| formula | space group | case | theory | remark | result | measured |
|---|---|---|---|---|---|---|
| SnGe2Sb2Se6 | No. 160 | - | rev-vdW-DF2 | - | density of states within about 0.4 eV of the Fermi level 0.209 states/eV per atom | - |
| Na3AlP2 | No. 15 | (001) in-plane biaxial strain of -1.5% | HSE06@PBE | - | theoretical band gap 2.25 eV | - |
| CsCl-type TlCl | - | - | PW91 | - | theoretical band gap 1.86 eV | band gap 3.2 eV (single crystal, luminescence excitation spectra) |
| Mo5B6 | No. 65 | (001) in-plane biaxial strain of -3% | MACE-MPA-0 (machine-learned potential) | - | energy relative to the unstrained cell 34.58 meV/atom; mean in-plane stress, positive in tension -18.59 GPa | - |
| ZrGe3O8 | No. 10 | - | DFT (LDA) | - | volume 10.0 Å³ per atom | - |
| C49 HfSi2 | Cmcm | - | DFT-PBE | - | density of states within about 0.2 eV of the Fermi level 0.237 states/eV per atom | - |
| alpha-CaF2 | - | - | DFT-PBEsol | - | mean electronic relative permittivity 2.281; long-wavelength refractive index (mean over directions) 1.510; birefringence (extraordinary less ordinary index) 0.000 | electronic permittivity 2.04, refractive index 1.433 (powder, at 589 nm, grain immersion); CaF2 (Fm-3m): size of the birefringence 0.0025 (evaporated film, from columnar microstructure, optic axis normal to film) |
| TaReMoP3 | No. 38 | - | PET-OMat-S (machine-learned potential) | - | bulk modulus 210 GPa | - |
| Cs4CdNi3F12 | No. 166 | (0001) in-plane biaxial strain of +1.2% | DFT-PBEsol | - | largest spin moment on one atom 1.673 μB; energy relative to the unstrained cell 0.846 meV/atom; mean in-plane stress, positive in tension 0.995 GPa | - |
| InGaAl4N6 | Cm | - | DFT-PBEsol | - | mean electron mass 0.25 electron masses | - |
| LiInTe2 | No. 156 | (0001) in-plane biaxial strain of +2.25% | DFT-PBE | without LO-TO splitting | top optical phonon 319 cm⁻¹ | - |
| marcasite-type RuP2 | Pnnm | - | AM05 | - | theoretical smallest direct gap 0.990 eV | - |
| Au3CuSn4 | No. 10 | - | DFT-PBEsol | - | energy of formation -0.18 eV per atom | - |
| GaAl2B3N6 | No. 156 | +3% [11-20]/[1-100] shear strain | mBJ | - | hole mass (harmonic mean over directions) 0.801 m_e | - |
| Cs2KVF6 | No. 166 | - | DFT (r2SCAN) | - | largest spin moment on one atom 1.850 μB | - |
| LaIr3 | No. 166 | - | DFT-PBE | doubtful: the average over energy may be far from the value at the Fermi level itself, and can even change the other way | density of states within about 0.4 eV of the Fermi level 0.866 states/eV per atom | - |
| GaAlSb2 | No. 115 | - | DFT-PBE | - | theoretical smallest direct gap 0.345 eV | - |
| HfTi3O8 | No. 8 | (001) in-plane biaxial strain of -2.25% | DFT-PBE | - | hole mass (harmonic mean over directions) 1.526 m_e; mean in-plane stress, positive in tension -5.951 GPa | - |
| In2PAs | No. 115 | (110)-plane biaxial strain: +1.6%, cell clamped out of plane | DFT-PBEsol | without LO-TO splitting | top optical phonon 284 cm⁻¹ | - |
| Ni3Sn2Bi2 | C2/m | -2% biaxial strain in the (010) plane | DFT (LDA) | doubtful: the k-mesh, or the interpolation on it, may be too coarse | density of states within about 0.2 eV of the Fermi level 0.429 states/eV per atom | - |
| SiPH6F | - | free-standing 2D crystal | DFT-PBEsol | doubtful | ionization potential 7.24 eV | - |
| InScAlN3 | P3m1 | - | PET-OMat-S (machine-learned potential) | without LO-TO splitting | top optical phonon 748 cm⁻¹ | - |
| Ru5Si3 | No. 55 | -2.4% [001] uniaxial strain | PET-OMat-S (machine-learned potential) | - | volume 13.1 Å³ per atom | - |
| Pb3ZnSe4 | No. 166 | - | DFT-PBE | - | volume 27.1 Å³ per atom | - |
| CuAl2O2S2 | No. 74 | - | DFT-PBEsol | - | volume 12.9 Å³ per atom | - |
| HfSiC2 | No. 186 | - | DFT-PBEsol | - | hole mass (harmonic mean over directions) 0.387 m_e | - |
| PbZnSiS4 | No. 160 | P = 3 GPa | optB88-vdW | - | theoretical band gap 0.00 eV | - |
| MgSiO3 | C2/m | - | DFT-PBEsol | - | elastic Debye temperature 696.5 K | MgSiO3 (enstatite, Pbca): Debye temperature 731 K (298 K, from elastic constants, from room-temperature elastic moduli) |
| TaNbC2 | No. 187 | +3% [11-20] uniaxial strain | DFT (LDA) | - | density of states within about 0.2 eV of the Fermi level 0.444 states/eV per atom; mean Fermi velocity 5.955 10⁵ m/s | - |
| SnGe3 | No. 187 | (0001) in-plane biaxial strain of -2% | DFT (r2SCAN) | - | theoretical band gap 0.00 eV | - |
| CsNiFeAs2 | No. 119 | - | DFT-PBE | - | density 5.901 g/cm³; mean distance to the nearest neighbour 2.600 Å; lattice constant a 3.840 Å; lattice constant c 15.16 Å; mean distance from the Cs site to its 20 nearest neighbours 3.935 Å | - |
| bcc Ta | - | - | DFT (r2SCAN) | - | density of states within about 0.2 eV of the Fermi level 1.265 states/eV per atom; mean Fermi velocity 6.128 10⁵ m/s | - |